{"compound": "tungsten trisulphide (WS3)", "space_group": "No. 130", "system": "sheet, 3-layer slab", "method": "HSE06@PBE", "E_vac − E_CBM [eV]": 4.4}
{"compound": "zinc telluride (ZnTe)", "system": "neutral missing Te atom, supercell of 32 atoms", "method": "PBEsol", "mean radial displacement of the defect's first coordination shell (positive outward) [Å]": -0.131, "maximum host-atom displacement [Å]": 0.889}
{"compound": "Pt2Ni2Si3Ge", "space_group": "I4mm", "method": "PET-OMat-S (machine-learned potential)", "E_form [eV/atom]": -0.4}
{"compound": "mercury zinc selenide (Hg4ZnSe5)", "space_group": "No. 160", "system": "Au-for-Hg substitution (site 4 of 4), doped with 8.33% gold", "method": "PBE", "a [Å]": 4.343, "length of lattice vector c [Å]": 53.23, "average distance from the dopant site to its 4 nearest neighbors [Å]": 2.592, "change in average atomic volume [%]": -1.169}
{"compound": "titanium cobalt nickel silicide (Ti2CoNiSi8)", "space_group": "No. 65", "system": "neutral missing Ti atom, 24-atom supercell, referenced to the pure elements", "method": "r²SCAN", "E_f [eV]": 4.2}
{"compound": "BiSbSe3", "space_group": "No. 160", "system": "sheet, layer number N = 1", "method": "HSE06", "calculated Eg [eV]": 1.2}
{"compound": "zirconium tantalum nitride (ZrTaN2)", "space_group": "No. 187", "system": "(11-20) surface plane, film 4.6 angstroms in thickness", "method": "PBE", "density of states within about 0.2 eV of the Fermi energy [states/eV per atom]": 0.793}
{"compound": "HZn2AsO5", "space_group": "No. 2", "system": "Si-for-As substitution, 1 of 4 replaced", "method": "LDA", "remark": "doubtful", "total magnetization of the cell [μB]": 0.479, "largest atomic spin magnetic moment [μB]": 0.075}
{"compound": "yttrium scandium nitride (YSc2N3)", "space_group": "No. 164", "system": "neutral H interstitial, 24-atom supercell, referenced to the pure elements", "method": "PBEsol", "E_f [eV]": 0.5}
{"compound": "Al2AsSb(11-20)", "space_group": "No. 160", "system": "film 8.5 angstroms in thickness", "method": "HSE06", "calculated lowest direct bandgap [eV]": 1.960}
{"compound": "Ni2GeSi(0 1 0)", "space_group": "No. 31", "system": "film 10.7 angstroms in thickness", "method": "PBE", "mean nearest-neighbour (NN) spacing [Å]": 2.332, "film thickness measured between the outermost atomic centers [Å]": 9.888, "shortest interatomic contact [Å]": 2.269}
{"compound": "Ag2BiO3", "space_group": "Pc", "system": "neutral O interstitial, 24-atom cell, from the pure elements", "method": "PBEsol", "E_f [eV]": 0.8}
{"compound": "ferroelectric lithium tantalate(11-20)", "system": "film 5.1 angstroms in thickness", "method": "HSE06@PBE", "calculated Eg [eV]": 5.7, "measured": "bulk LiTaO3 (R3c): band gap = 4.7 eV"}
{"compound": "Hg2SSe", "space_group": "No. 115", "system": "neutral Se antisite on the S site, supercell of 32 atoms", "method": "r²SCAN", "mean radial displacement of the defect's first coordination shell (positive outward) [Å]": 0.089, "maximum host-atom displacement [Å]": 0.089}
{"compound": "Cd2SeTe", "space_group": "P-4m2", "system": "neutral Cd-on-Te antisite, 32-atom cell", "method": "HSE06@PBE", "calculated widest band gap in the vicinity of the Fermi level [eV]": 1.244, "calculated highest occupied to lowest unoccupied eigenvalue gap [eV]": 1.244}
{"compound": "molybdenum dibromide dioxide (MoO2Br2)", "space_group": "No. 9", "system": "sheet, 2-layer slab", "method": "vdW-DF2", "E_vac − E_CBM [eV]": 5.9}
{"compound": "wurtzite cadmium sulphide(10-10)", "space_group": "No. 186", "system": "film 10.7 angstroms in thickness", "method": "PBEsol", "ionization potential [eV]": 5.9, "measured": "CdS (P63mc): ionisation energy = 7.26 eV (photoemission)"}
{"compound": "wulfenite (lead(II) molybdate)", "space_group": "No. 88", "method": "r²SCAN", "cell volume per atom [Å³ per atom]": 15, "measured": "volume = 14.88 Å³/atom (diffraction)"}
{"compound": "CrTiHfN3", "space_group": "Imm2", "system": "neutral Hf vacancy, 30-atom cell, from the pure elements", "method": "PBE", "remark": "doubtful", "E_f [eV]": 2.6}
{"compound": "Zr2PtNi", "space_group": "Amm2", "system": "(010) surface, 8.4 Å film", "method": "PBEsol", "work function Φ [eV]": 3.7}
{"compound": "intermetallic AuGa(1 0 0)", "space_group": "No. 62", "system": "film 6.2 angstroms in thickness", "method": "r²SCAN", "work function Φ [eV]": 4.5}
{"compound": "Al2PAs", "space_group": "No. 6", "system": "Te-for-As substitution (site 2 of 3), 1 of 6 replaced", "method": "SCAN", "calculated widest band gap in the vicinity of the Fermi level [eV]": 1.382, "calculated highest occupied to lowest unoccupied eigenvalue gap [eV]": 0.000}
{"compound": "lanthanum gallium aluminum arsenide (La2GaAl2As)", "space_group": "No. 44", "system": "(0 1 0) surface plane, film 6.5 angstroms in thickness", "method": "MACE-MPA-0 (machine-learned potential)", "specific surface energy [J/m2]": 0.8}
{"compound": "cubic CsO4Cl(1 1 0)", "space_group": "No. 216", "system": "film 11.4 angstroms in thickness", "method": "PBE", "remark": "doubtful: the cells may differ in a second way, such as a distortion that only some of them made, so their differences needn't come from the stated change", "ionization potential [eV]": 6.8}